TiInCl6 [No. 148] by LDA => elastic constant C33 73.36 GPa, elastic constant C44 30.17 GPa, Poisson's ratio (Hill average) 0.254, longitudinal speed of sound in a polycrystal 4.469 km/s, transverse speed of sound in a polycrystal 2.567 km/s, elastic Debye temperature 304.3 K
Zn4InGaO7 [No. 194] by GGA-PBEsol => elastic constant C33 250.0 GPa, elastic constant C44 43.91 GPa, Poisson's ratio (Hill average) 0.356, longitudinal speed of sound in a polycrystal 6.082 km/s, transverse speed of sound in a polycrystal 2.876 km/s, elastic Debye temperature 423.0 K
Sr2ZnO3 [No. 164], lattice fixed to that of Ca2ZnO3 by LDA => elastic constant C33 317.7 GPa, elastic constant C44 131.1 GPa, Poisson's ratio (Hill average) 0.360, longitudinal speed of sound in a polycrystal 7.028 km/s, transverse speed of sound in a polycrystal 3.285 km/s, elastic Debye temperature 485.2 K
SiC [No. 156] by GGA-PBEsol => elastic constant C33 527.4 GPa, elastic constant C44 119.8 GPa, Poisson's ratio (Hill average) 0.188, longitudinal speed of sound in a polycrystal 11.75 km/s, transverse speed of sound in a polycrystal 7.282 km/s, elastic Debye temperature 1086 K; vs experimental value: SiC (3-layer polytype, F-43m): Debye temperature 1110 K (calorimetric, T→0 limit from published cryogenic heat capacities); SiC (phase not stated): transverse speed of sound 7.3 km/s; SiC (α, P63mc): Poisson's ratio 0.14 (ceramic, sintered), longitudinal speed of sound 12200 m/s (ceramic)
Cu2AgSb [No. 123] by r²SCAN => elastic constant C33 138.5 GPa, elastic constant C44 25.45 GPa, Poisson's ratio (Hill average) 0.387, longitudinal speed of sound in a polycrystal 3.932 km/s, transverse speed of sound in a polycrystal 1.687 km/s, elastic Debye temperature 224.7 K
Mg3Ga2O6 [R3m] by HSE06 => elastic constant C33 263.9 GPa, elastic constant C44 56.57 GPa, Poisson's ratio (Hill average) 0.352, longitudinal speed of sound in a polycrystal 7.409 km/s, transverse speed of sound in a polycrystal 3.542 km/s, elastic Debye temperature 532.8 K
LaLiCdAs2 [No. 156] by r²SCAN => elastic constant C33 108.0 GPa, elastic constant C44 38.18 GPa, Poisson's ratio (Hill average) 0.237, longitudinal speed of sound in a polycrystal 4.445 km/s, transverse speed of sound in a polycrystal 2.609 km/s, elastic Debye temperature 298.3 K
SnGeSeTe [No. 160] by GGA-PBEsol => elastic constant C33 56.01 GPa, elastic constant C44 39.63 GPa, Poisson's ratio (Hill average) 0.228, longitudinal speed of sound in a polycrystal 3.667 km/s, transverse speed of sound in a polycrystal 2.176 km/s, elastic Debye temperature 241.1 K
Rh3Zn2In [P4/mmm] by HSE06 => elastic constant C33 272.6 GPa, elastic constant C44 104.0 GPa, Poisson's ratio (Hill average) 0.294, longitudinal speed of sound in a polycrystal 5.270 km/s, transverse speed of sound in a polycrystal 2.845 km/s, elastic Debye temperature 388.9 K
RbCdCl2Br [No. 123] by HSE06 => elastic constant C33 52.35 GPa, elastic constant C44 10.24 GPa, Poisson's ratio (Hill average) 0.308, longitudinal speed of sound in a polycrystal 3.591 km/s, transverse speed of sound in a polycrystal 1.892 km/s, elastic Debye temperature 201.6 K
Sc4AuAg2Cd [No. 166] by GGA-PBEsol => elastic constant C33 168.7 GPa, elastic constant C44 29.69 GPa, Poisson's ratio (Hill average) 0.331, longitudinal speed of sound in a polycrystal 4.340 km/s, transverse speed of sound in a polycrystal 2.181 km/s, elastic Debye temperature 269.8 K
NbMoSi2C4 [No. 156] by GGA-PBEsol => elastic constant C33 396.9 GPa, elastic constant C44 45.24 GPa, Poisson's ratio (Hill average) 0.331, longitudinal speed of sound in a polycrystal 7.853 km/s, transverse speed of sound in a polycrystal 3.946 km/s, elastic Debye temperature 578.2 K